Simulation summary

DFT (PBEsol) predicts that Cd₃HgZnS₅(112̄0) surface [R3m] (4.1 Å thick film) has an electron affinity of 3.9 eV.
vdW-DF-cx predicts that KHgTlTe(110) surface [F4̄3m] (11.3 Å thick film) (remark: doubtful: the cells may differ in a second way, such as a distortion that only some of them made, so their differences needn't come from the stated change) has an electron affinity of 2.1 eV.
DFT (PBEsol) gives Ta₂MoSi₂(100) surface [P4/mbm] (6.5 Å thick film) an electron affinity of 4.5 eV.
r2SCAN+D3(BJ)-ATM gives the (110) surface of Sc2InAlN4 [P4/mmm] (4.4 Å film) an electron affinity of 3.1 eV.
DFT (PBEsol) gives ordered Ge₀.₈Si₀.₂(100) surface [C2/m] (H-passivated thin film, t = 17.2 Å) an electron affinity of 3.8 eV.
v2-sregTM gives K₂NiF₆(111) surface [Fm3̄m] (14.0 Å thick film) an electron affinity of 5.5 eV.
DFT (PBEsol) gives B₅N₄P(100) surface [I4̄] (12.1 Å thick film) an electron affinity of 4.6 eV.
DFT (LDA) predicts that NaBeP(112̄0) surface [P6̄m2] (14.6 Å thick film) has an electron affinity of 3.7 eV.
DFT (r2SCAN) predicts that ordered TlBr₀.₈I₀.₂(110) surface [C2/m] (8.9 Å thick film) has an electron affinity of 2.6 eV.
hybrid DFT (HSE06) predicts that a sheet of MnAs₂F₁₂ [P1̄] (2 monolayers) has an electron affinity of 4.9 eV.
DFT (PBEsol) predicts that BaAgBiSe₃(010) surface [P2₁/m] (6.4 Å thick film) has an electron affinity of 3.6 eV.
BEEF-vdW gives the (100) surface of Fr2RbNbTe4 [I-42m] (18.4 Å film) (remark: doubtful: the cells may differ in a second way, such as a distortion that only some of them made, so their differences needn't come from the stated change) an electron affinity of 3.8 eV.
DFT (r2SCAN) gives SnSe(100) surface [I4/m] (11.4 Å thick film) an electron affinity of 3.8 eV. Experiment gives SnSe (orthorhombic (GeS-type, Pnma)) an electron affinity of 4.03 eV ((100) face, photoemission plus optical absorption).
sX-LDA gives Ga₂AlBAs₄(112̄0) surface [R3m] (3.9 Å thick film) an electron affinity of 3.9 eV.
r2SCAN+D3(BJ) gives PdZnF₆(112̄0) surface [R3̄] (10.0 Å thick film) an electron affinity of 7.7 eV.
hybrid DFT (HSE06) gives a sheet of LuScS₂Br₂ an electron affinity of 4.1 eV.
HSE12s predicts that K₂Se₅(010) surface [C2/m] (12.4 Å thick film) has an electron affinity of 3.3 eV.
HISS predicts that the (100) surface of B3N2P [I-4m2] (8.3 Å film) has an electron affinity of 3.9 eV.
HISS predicts that the (001) surface of SnGe [P21] (15.1 Å film, hydrogen-capped) has an electron affinity of 4.0 eV.
mTASK gives a sheet of Pt₃SeS₅ [Cm] (2 monolayers) (remark: doubtful) an electron affinity of 3.9 eV.
mTASK gives the (100) surface of MgCd2S2Se [Imm2] (10.4 Å film) an electron affinity of 2.6 eV.
HISS predicts that Ag₂PbBr₄(010) surface [C2/m] (11.2 Å thick film) has an electron affinity of 3.6 eV.
hybrid DFT (HSE06) predicts that the (010) surface of BeZnTe2 [Pna21] (4.1 Å film) has an electron affinity of 2.8 eV.
DFT (r2SCAN) gives ordered RbCl₀.₈I₀.₂(100) surface [C2/m] (20.5 Å thick film) an electron affinity of 0.7 eV.